DFT results

MgPbO₂(100) surface [P4/nmm], 6.4 Å thick film / vdW-DF-cx / valence band maximum below the vacuum level: 5.60 eV
IrAl [P3m1], neutral C interstitial (Cᵢ), 32-atom simulation cell, -3% equibiaxial strain parallel to (0001) / DFT (PBE) / near-Fermi-level density of states (DOS, window half-width ≈ 0.4 eV): 0.464 states/eV per atom
CaGa₂P₂(112̄0) surface [P6₃/mmc], 5.8 Å thick film / PET-MAD-S 1.6+D3(BJ) (machine-learned potential) / γ_surf: 1.17 J m-2
Ti₃CN₂ [P3̄m1] / DFT (PBE) / near-Fermi-level density of states (DOS, window half-width ≈ 0.2 eV): 0.389 states/eV per atom / Hill shear modulus: 191.1 GPa / polycrystalline Young's modulus (Hill): 462.8 GPa / elastic stiffness constant C11: 515.8 GPa / elastic stiffness constant C12: 136.2 GPa / elastic stiffness constant C13: 148.8 GPa
Mo₃MnAl₂(110) surface [P4mm], 6.6 Å thick film / MACE-MPA-0 (machine-learned potential) / γ_surf: 2.16 J m-2
Y₃SiF₅ [P6̄2m], neutral Y monovacancy (V_Y), 27 atoms per supercell / DFT (PBEsol) / average outward relaxation of the first-neighbor shell around the defect: 0.905 Å / displacement d_max of the most displaced host atom: 1.791 Å
ordered Hf₀.₇₅Ti₀.₂₅O₂ [I4̄2m], neutral O monovacancy (V_O) (4-fold site), 24-site supercell, all Δμ = 0 relative to the elemental phases / DFT (PBE) (remark: doubtful: it includes the strain energy of another functional's geometry) / formation energy: 5.27 eV
ordered Hf₀.₅Zr₀.₅O₂(010) surface [Pc], 5.0 Å thick film / HSE06@PBE / computed band-gap energy: 5.20 eV
WMoS2Se2 [Cm], sheet, 2 layers / r²SCAN+D3(BJ) (remark: doubtful) / CBM depth below vacuum: 3.67 eV
Li₄Cu₂AgAl(112̄0) surface [R3̄m], 10.6 Å thick film / DFT (PBE) / work function: 3.33 eV
rhombohedral Sb [R-3m], (0001) surface, 18.4 Å film / DFT (LDA) / near-Fermi-level density of states (DOS, window half-width ≈ 0.2 eV): 0.104 states/eV per atom
GeS₂, neutral Ge monovacancy (V_Ge) in a sheet, in the sulfur-rich limit, using a cell of 36 atoms / SevenNet-0 (machine-learned potential) (remark: doubtful: this method may have relaxed the cell to another structure than the given one) / formation energy: 2.36 eV
In2GaSb3 [Imm2] / PW91 / enthalpy of formation: -0.14 eV atom⁻¹
Hf₃ZrAu₆In₆ [I4̄2m] / DFT (PBE) / cell volume per atom: 20.4 Å^3/atom
La2Pd4CdPb [P-3m1], (10-10) surface, 8.1 Å film / DFT (PBEsol) / γ_surf: 1.32 J m-2
wurtzite-stannite MgCu₂SiSe₄ / DFT (PBEsol) / enthalpy of formation: -0.52 eV atom⁻¹
RuCoPd₂Si₈ [R3̄m] / PET-OMat-S (machine-learned potential) / B_0: 145 GPa
FeCl₂ [P4₂/mnm] / MACE-MPA-0 (machine-learned potential) (remark: not the ground state) / cell volume per atom: 22.3 Å^3/atom [experiment: FeCl2 (R-3m): volume = 21.91 Å³/atom (diffraction)]
CoAgAl₂(110) surface [P4/mmm], 8.1 Å thick film / DFT (PBEsol) / near-Fermi-level density of states (DOS, window half-width ≈ 0.2 eV): 0.503 states/eV per atom / max. atomic spin moment m_s: 0.076 μB
In₂AlGaO₆ [Cm] / DFT (PBEsol) / mean interatomic distance between indium and its 6 nearest neighbouring atoms: 2.176 Å
bronze-phase TiO₂(001) surface, 12.5 Å thick film / DFT (PBEsol) / valence band maximum below the vacuum level: 6.97 eV [experiment: TiO2 (P42/mnm): ionisation energy = 7.36 eV (single crystal, (001) face, photoelectron spectroscopy)]
Al₃Sb₂As [P3m1], Ge replacing Al (Ge_Al) (next to 1 As and 3 Sb), 1 out of 12 / DFT (PBEsol) (remark: doubtful: differences from other cells or methods may come from unequal k-meshes, smearings or other settings) / net magnetic moment of the simulation cell (spin only): 0.001 μB / max. atomic spin moment m_s: 0.000 μB
TiSnF₈ [Cmmm] / PBE+D3(BJ) / a: 5.681 Å / b-axis length: 8.120 Å / c-axis lattice parameter: 5.691 Å
3C-SiC(110) surface, 7.8-Å-thick slab passivated with hydrogen / optB88-vdW / computed direct band gap: 2.442 eV [experiment: bulk SiC (3C, F-43m): smallest direct gap = 5.8 eV (X5v-X1c critical point transition, assigned with band calculation, reflectivity)]